First-principles data

In the lab, NiB (Cmcm) at ambient pressure shows a volume of 8.02 Å³/atom (diffraction). We ran PET-OMat-S (machine-learned potential) on NiB (space group Cmcm, no. 63) (at 9 GPa) and found that its volume is 7.8 Å³ per atom.
In the lab, unstrained SiS2 (I-42d) shows a volume of 21.34 Å³/atom (diffraction). We ran PBEsol on tetragonal SiS2 (-4.5% biaxial strain in the (001) plane) and found that its volume is 20.8 Å³ per atom.
When HfWC2 (space group P-6m2, no. 187) is calculated with SevenNet-0 (machine-learned potential), the volume is 11.7 Å³ per atom.
In experiments on CuPd (Pm-3m), the volume is 13.34 Å³/atom (diffraction). We ran PBE on β-CuPd and found that its volume is 13.7 Å³ per atom.
When MgCN2 (space group R-3m, no. 166) (-1.2% biaxial strain in the (0001) plane) is calculated with PBEsol, the volume is 10.6 Å³ per atom.
We ran PBEsol on B3N2As (space group I-4m2, no. 119) (+1.6% biaxial strain in the (001) plane) and found that its volume is 8.3 Å³ per atom.
In the lab, CaTe (Fm-3m) shows a volume of 31.93 Å³/atom (diffraction). When rock-salt CaTe is calculated with PET-OMAD-S (machine-learned potential), the volume is 31.1 Å³ per atom.
In experiments on Ga3Ti (I4/mmm), the volume is 15.75 Å³/atom (diffraction). We ran MACE-MPA-0 (machine-learned potential) on D022-Ga3Ti and found that its volume is 15.6 Å³ per atom.
As measured, CeO2 (Fm-3m) has a volume of 13.18 Å³/atom (298 K, diffraction). We ran LDA on ceria (CeO2) and found that its volume is 12.9 Å³ per atom.
In the lab, ZnS (P63mc) at ambient pressure shows a volume of 19.81 Å³/atom (diffraction). We ran LDA on wurtzite ZnS (space group P63mc) (at 5 GPa) and found that its volume is 17.5 Å³ per atom.
We ran PBEsol on BeZnS2 (space group P-4m2) (-2.4% uniaxial strain along [100]) and found that its volume is 16.4 Å³ per atom.
Experimentally, unstrained ZnO (P63mc) has a volume of 11.80 Å³/atom (diffraction). When wurtzite ZnO (space group P63mc) (+1.2% biaxial strain in the (0001) plane) is calculated with PBEsol, the volume is 12.0 Å³ per atom.